DFT results

| compound | symmetry | system | theory | remark | result | lab value |
|---|---|---|---|---|---|---|
| In5P3As2 | I-4m2 | - | DFT (PBEsol) | - | V/N 26.5 A^3/atom | - |
| W2SSeTe2 | P3m1 | - | r²SCAN+D3(BJ) | doubtful | electron band mass 0.57 mₑ | - |
| ordered Sn0.25Si0.75 | P3m1 | ε_biax = +1.6% in the (0001) plane, all other strains zero | DFT (PBE) | - | energy relative to the unstrained structure 6.077 meV atom⁻¹; half-trace of the in-plane stress tensor (compression negative) 2.486 GPa | - |
| AgTa | P4/nmm | +4.5% [110]/[001] shear strain | optB88-vdW | - | average DOS within approximately ±0.2 eV of the Fermi level 0.801 states/eV per atom; avg. Fermi velocity v_F 4.143 10⁵ m/s; energy relative to the unstrained structure 9.278 meV atom⁻¹; shear stress 3.572 GPa | - |
| ZrNbCaSrO6 | F-43m | - | PET-MAD-S 1.6 (machine-learned potential) | - | V/N 13.5 A^3/atom | - |
| ordered Sn0.5Ge0.5Se | Pmc21 | +1% [100] uniaxial strain | GLLB-SC | doubtful: the k-points may have missed a band edge, or a crossing of bands | electron band mass 0.24 mₑ | - |
| ordered Mg0.375Cd0.625O | Pm | lattice fixed to that of Mg3Zn5O8 | HSE06@PBE | - | computed E_g (direct) 1.998 eV | - |
| PbTiO2Se | P4mm | - | DFT (PBEsol) | - | crystal density 6.979 g/cm3; average nearest-neighbor distance 2.165 Å; lattice parameter a 3.817 Å; cell parameter along the c axis 5.977 Å; average distance from the Se site to its first coordination shell 2.385 Å | - |
| TlVO3 | Pbcm | - | DFT (r2SCAN) | - | highest spin magnetic moment among all atomic sites 0.000 Bohr magnetons | - |
| 2H-WS2 | - | +3% (0001) biaxial strain | GFN1-xTB (tight binding) | without LO-TO splitting | highest optical phonon frequency at Γ 431 cm-1 | unstrained WS2 (P63/mmc): highest zone-centre phonon = 438.3 cm⁻¹ (powder, 300 K, infrared reflectance) |
| GaFeMn4O7 | P63/mmc | - | DFT (r2SCAN) | - | net magnetic moment μ 0.00 μB/atom | - |
| CsS2 | I4/mmm | - | DFT (PBE) | - | V/N 37.3 A^3/atom | - |
| AlAgO2 | R3m | under 1.5 GPa pressure | DFT (LDA) | - | V/N 10.3 A^3/atom | AlAgO2 (P63/mmc) at ambient pressure: volume = 11.09 Å³/atom (diffraction) |
| InAl5N6 | P31m | -3% (0001) biaxial strain | hybrid DFT (HSE06) | - | computed E_g (direct) 4.298 eV | - |
| MnFePd2 | P4/mmm | - | PET-OMat-S (machine-learned potential) | not the ground state | elastic stiffness constant C44 79.54 GPa; Poisson's ratio (Voigt–Reuss–Hill average) 0.331; polycrystalline P-wave velocity 4.498 km/s; v_t (polycrystal) 2.261 km/s; Debye temperature derived from elastic moduli 310.3 K | - |
| TaHfSi | Amm2 | +3% [010] uniaxial strain | DFT (PBE) | - | largest Ta–ligand distance in the first coordination shell 2.970 Å; strain averaged over the two transverse directions -1.176 % | - |
| HfPt2Se6 | C2/m | - | DFT (PBE) | - | computed E_g 0.18 eV | - |
| Sr9Mg2Gd2Si10 | C2/m | - | PBE+U | - | lattice parameter a 19.28 Å; unit-cell parameter b 4.693 Å; cell parameter along the c axis 14.79 Å; β (conventional cell) 112.6 degrees | - |
| BC2As | Pmm2 | +2% (100) biaxial strain | DFT (PBEsol) | - | V/N 9.5 A^3/atom | - |
| Sb2S3 | - | sheet, -1% biaxial strain in its plane | SCAN | - | energy relative to the unstrained structure 2.468 meV atom⁻¹; mean in-plane 2D stress (positive = tensile) -1.114 N/m | - |
| GeSi5N8 | R-3m | -0.75% biaxial strain in the (0001) plane | GFN1-xTB (tight binding) | - | energy relative to the unstrained structure 1.748 meV atom⁻¹; half-trace of the in-plane stress tensor (compression negative) -4.143 GPa | - |
| zinc-blende GaP | F-43m | - | DFT (PBE) | - | Hill shear modulus 51.16 GPa; isotropic Young's modulus in the Voigt–Reuss–Hill (VRH) scheme 125.3 GPa; elastic stiffness constant C11 124.2 GPa; elastic stiffness constant C12 51.59 GPa; elastic stiffness constant C44 64.41 GPa | shear modulus = 55.3 GPa (isotropic average of measured elastic constants), Young's modulus = 140 GPa, C11 = 140.5 GPa (zinc blende, 300 K), C12 = 63.98 GPa (single crystal, 300 K), C44 = 70.5 GPa (cubic, single crystal) |
| Ti2La2O7 pyrochlore | - | [110] axis strained by +1.5%, remaining dimensions unchanged | DFT (LDA) | - | energy relative to the unstrained structure 2.902 meV atom⁻¹; uniaxial stress (+ tensile, − compressive) 4.869 GPa | - |
| Ta2WGe3 | Cmcm | - | DFT (PBEsol) | without LO-TO splitting | highest optical phonon frequency at Γ 281 cm-1 | - |
| Ti2CO2 | I-4m2 | +3% uniaxial strain along [100], other dimensions held | DFT (r2SCAN) | - | computed E_g (direct) 1.249 eV | - |
| Na2LiH6 | P-62m | - | DFT (PBEsol) | - | formation enthalpy 0.33 eV atom⁻¹ | - |
| wurtzite InSb | P63mc | - | LAK | - | V/N 37.6 A^3/atom | InSb (F-43m): volume = 34.12 Å³/atom (diffraction) |
| MoSeTe | P-6m2 | - | rev-vdW-DF2 | - | lattice parameter a 3.415 Å; cell parameter along the c axis 13.54 Å; crystal density 7.344 g/cm3; average nearest-neighbor distance 2.638 Å; distance from selenium to the closest atom in its first coordination shell 2.565 Å; largest Se–ligand distance in the first coordination shell 2.565 Å | - |
| VCrO3 | R32 | - | PBE+U | doubtful: the run may have ended in a false, metastable or unconverged electronic or spin state | highest spin magnetic moment among all atomic sites 2.791 Bohr magnetons | - |
| InAlN2 | Cm | +1.6% biaxial strain in the (001) plane | DFT (PBE) | - | harmonic mean of the directional hole effective masses 0.509 mₑ | - |
| beta′-MoO3 | - | ε_biax = +1% in the (001) plane, all other strains zero | DFT (PBEsol) | - | average nearest-neighbor distance 1.770 Å; distance from oxygen to the closest atom in its first coordination shell 1.733 Å; largest O–ligand distance in the first coordination shell 1.908 Å | - |
| PdNiGe | P4/nmm | - | DFT (PBEsol) | - | V/N 13.3 A^3/atom | - |